Computed values

| Compound | Space group | Case | Functional | Remark | Result | lab value |
|---|---|---|---|---|---|---|
| CoNiSi4 | R-3m | - | PET-OMat-S (machine-learned potential) | - | formation energy -0.42 eV per atom | - |
| CoPtCu | P3m1 | (0001) biaxial strain, ε = -0.8% | PBEsol | - | lattice constant a 2.618 Å; lattice constant c 6.331 Å; density 14.03 g/cm³; mean distance to the nearest neighbour 2.533 Å; shortest distance from Pt to its first shell of neighbours 2.614 Å; longest distance from Pt to its first shell of neighbours 2.682 Å | - |
| In2GaYN4 | Cm | - | PBE | - | electron effective mass 0.09 electron masses | - |
| L12 LiAu3 | - | - | PBEsol | doubtful | volume 15.8 Å³ per atom | volume 15.68 Å³/atom (diffraction) |